Simulation summary

When BiSbSeTe2 (space group P21/m) is calculated with r2SCAN+rVV10 (remark: doubtful: the gap is so narrow that the bands may be crossed or inverted), the calculated band-gap energy is 0.10 eV. We ran HSE06@PBE on GeSi2N4 (space group Pm) (-3.6% biaxial strain in the (100) plane) and found that its calculated Eg^dir is 5.577 eV. When TaNbO5 (space group Pm) is calculated with HSE06@PBE, the calculated Eg^dir is 4.219 eV. We ran PET-OMat-S (machine-learned potential) on LiNbO3 (space group C2/m) (uniaxially strained by -0.8% along [010]) and found that its strain energy Es is 0.420 meV per atom and its uniaxial stress (+ tensile, − compressive) is -1.241 GPa. Experimentally, Cu2Se (F-43m) at ambient pressure has a volume of 16.60 Å³/atom (diffraction). When Cu2Se (space group Pn-3m) (at 1.5 GPa) is calculated with DFT-r2SCAN, the volume per atom is 22.6 Å³ per atom. We ran SevenNet-l3i5 (machine-learned potential) on BaSnTi2O6 (space group P4/mmm) and found that its lowest zone-centre optic mode frequency (negative when imaginary) is -230.5 cm^-1. When HfTi5C3N3 (space group Cm) (+2.4% equibiaxial strain in (100)) is calculated with DFT-r2SCAN, the lattice constant a is 13.28 Å, the lattice constant b is 3.139 Å, the unit-cell parameter c is 6.291 Å, the theoretical density is 6.465 g/cm3, the mean nearest-neighbour (NN) spacing is 2.120 Å and the d_min(N–first shell) is 2.089 Å. We ran rev-vdW-DF2 on Ti3Nb2VN6 (space group Amm2) and found that its ΔEf is -1.62 eV per atom. We ran PBE+D3 on HgZn2Se3 (space group Immm) and found that its DOS within ~0.2 eV of EF is 0.387 states/eV per atom, its Voigt–Reuss–Hill shear modulus is 28.37 GPa and its E_Hill is 75.16 GPa. When WVSe4 (space group P-3m1) (lattice parameters set to WMoSe4 values) is calculated with PBE+D3(BJ), the magnetic moment per atom is 0.15 μB per atom. We ran PET-MAD-S 1.6 (machine-learned potential) on Nb2S3Te (space group Imm2) (remark: doubtful: it includes the strain energy of another functional's geometry) and found that its ΔEf is -1.05 eV per atom. We ran DFT-PBE on Pb3SnS2Se2 (space group Pmmm) (uniaxially strained by -1% along [100]) and found that its strain energy Es is 0.527 meV per atom and its uniaxial stress (+ tensile, − compressive) is -0.581 GPa. When AlB2-type ScB2 is calculated with optB86b-vdW (remark: without LO-TO splitting), the highest phonon wavenumber at q = 0 (without LO–TO splitting) is 747 cm^-1. When InScGaAlS6 (space group R3) is calculated with DFT-PBE, the calculated band-gap energy is 1.58 eV. When Sr2Tl2NP (space group Pmmm) (at 2 GPa) is calculated with PET-OMat-S (machine-learned potential), the volume per atom is 27.5 Å³ per atom. When SrCaHf2O6 (space group P4/mmm) is calculated with MACE-MPA-0 (machine-learned potential) (remark: without LO-TO splitting), the highest phonon wavenumber at q = 0 (without LO–TO splitting) is 826 cm^-1. When WOS (space group Cmmm) (uniaxial ε_[100] = +2%, ε⊥ = 0) is calculated with DFT-PBEsol, the mean nearest-neighbour (NN) spacing is 2.138 Å, the d_min(S–first shell) is 2.334 Å and the first-shell S bond distance (max.) is 2.371 Å. When Pb2BiSbS6 (space group C2/m) is calculated with DFT-PBE, the lattice constant a is 12.13 Å, the lattice constant b is 7.176 Å, the unit-cell parameter c is 7.298 Å, the theoretical density is 5.856 g/cm3, the mean nearest-neighbour (NN) spacing is 2.650 Å and the conventional unit-cell parameter β is 123.2 deg. We ran DFT-PBE on hexagonal BaTiO3 (-3% equibiaxial strain in (0001)) and found that its out-of-plane strain normal to (0001) is 1.667 %. When KHfPBr2 (space group P-6m2) is calculated with PW91, the electron band mass is 1.15 m_e. We ran DFT (LDA) on Ta2VC3 (space group Immm) (-1.2% equibiaxial strain in (001)) and found that its calculated band-gap energy is 0.00 eV. When MnFeCo6 (space group P4/mmm) is calculated with DFT-PBEsol, the ΔEf is 0.05 eV per atom. Experimentally, TaPbS2 (P63/mmc) has a band gap of 0 eV (a metal, no gap). When TaPbS2 (space group P63/mmc) is calculated with DFT-HSE06, the calculated band-gap energy is 0.00 eV. As measured, LaTe3 (Cmcm) has a = 4.404, c = 4.421 Å (single crystal, synchrotron X-ray diffraction, on the paper's own axes). As measured, unstrained LaTe3 (orthorhombic (pseudotetragonal), Cmcm) has a density of 6.88 g/cm³. When LaTe3 (space group Cmcm) (+2% uniaxial strain along [010]) is calculated with PBE+D3(BJ), the lattice constant a is 4.372 Å, the lattice constant b is 26.53 Å, the unit-cell parameter c is 4.365 Å, the theoretical density is 6.843 g/cm3, the mean nearest-neighbour (NN) spacing is 3.160 Å and the d_min(Te–first shell) is 3.089 Å.